DFT results

Q: What does r2SCAN give for Ti2VMo2Rh3C4 (P63/mmc)?
A: The volume is 11.4 Å³/atom.

Task: estimate the PBEsol result for Y3Ge5Br (Pmmn).
Answer: formation energy -0.88 eV/atom

Task: estimate the PBEsol, at the ground state's structure result for lanthanum yttrium sulfide (Ibca).
Answer: estimated depth of Ce³⁺'s 5d level below the conduction band 0.07 eV

In the lab, Hf3N4 (phase not stated) shows a bulk modulus of 227 GPa.
Task: estimate the r2SCAN result for hafnium(IV) nitride (I4/mmm).
Answer: bulk modulus 239 GPa

Task: estimate the r2SCAN result for Li2Al2W3TeO16 (P1).
Answer: bulk modulus 148 GPa

Task: estimate the r2SCAN+rVV10 result for CsSc6In7Te14 (R-3).
Answer: magnetic moment 0.00 μB/atom

Q: What does r2SCAN give for O at infinite dilution in Y2HfN3 (yttrium hafnium nitride) (Fddd)?
A: The heat of solution of O on N's site is -5.89 eV, the heat of solution of O on N's site at saturation is 0.70 eV and the change of volume by one atom of O on N's site is -0.8 Å³.

Task: estimate the r2SCAN+rVV10, averaged at 300 K result for HgAl2O4 (mercury aluminum oxide) (Fd-3m).
Answer: mean hole mass 1.15 mₑ

Q: What does r2SCAN give for BeSn2Si2O7 (P-42_1m)?
A: The formation energy is -2.35 eV/atom.

Task: estimate the r2SCAN result for MoReSi3 (I4mm).
Answer: formation energy -0.28 eV/atom

Q: What does r2SCAN give for HgW4S8 (mercury tungsten sulfide) (R-3m)?
A: The density is 7.71 g/cm³, the energy above competing phases is 8 meV/atom and the cohesive energy is 5.13 eV/atom.

Task: estimate the r2SCAN result for a (001)-oriented ScZr3C3Br2 surface (P2/m).
Answer: surface energy 0.03 J/m2

Task: estimate the an estimate of Ce³⁺'s light (r2SCAN+U ΔSCF and a learned potential's force constants, scaled to measurement) result for BaSrHfSnO6 (F-43m).
Answer: estimated energy of Ce³⁺'s 5d-4f emission 3.86 eV

Q: What does r2SCAN give for BiAsO3 (P-1)?
A: The shear modulus is 22 GPa and the Young's modulus is 53 GPa.

Q: What does a hybrid's calculation of manganese's light (HSE06 ΔSCF on r2SCAN+U's structure, scaled to measurement) give for YMgGaO4 (Pnma) (ion: Mn2+)?
A: The energy of Mn²⁺'s emission is 1.62 eV.

Task: estimate the r2SCAN result for intermetallic IrPd2Al2Pb (I4/mmm).
Answer: formation energy -0.73 eV/atom

Q: What does r2SCAN give for Fe5Zn3Sb (iron zinc antimonide) (I4/m)?
A: The largest atomic moment is 2.86 μB, the magnetisation is 1.20 T, the size of the spin polarisation at Fermi level is 33 % and the lead of parallel spins over the best other order is 5 meV per magnetic atom.

Task: estimate the r2SCAN+U result for Na2FeAlO4 (sodium iron aluminum oxide) (Pc).
Answer: bulk modulus 82 GPa

Q: What does r2SCAN give for Co4Pt (I4/m)?
A: The largest atomic moment is 2.04 μB, the magnetisation is 1.58 T, the size of the spin polarisation at Fermi level is 73 % and the lead of parallel spins over the best other order is 102 meV per magnetic atom.

Q: What does r2SCAN give for delafossite CuInO2 (R-3m)?
A: The density is 6.39 g/cm³, the energy above competing phases is 21 meV/atom and the cohesive energy is 4.32 eV/atom.

Task: estimate the r2SCAN result for the neutral point defect Va_O in MgGaAlO4 (magnesium gallium aluminum oxide) (P4_122) (oxygen-rich environment).
Answer: formation energy 5.84 eV

Task: estimate the r2SCAN result for a (001)-oriented surface of BaYCuTe3 (barium yttrium copper telluride) (Cmcm).
Answer: surface energy 0.45 J/m2

Task: estimate the PBEsol result for L11 PtAg (R-3m).
Answer: shear modulus 66 GPa and Young's modulus 178 GPa

Task: estimate the r2SCAN+rVV10 result for orthorhombic inverse perovskite Sr3SiO.
Answer: density 4.02 g/cm³, energy above competing phases -24 meV/atom and cohesive energy 4.23 eV/atom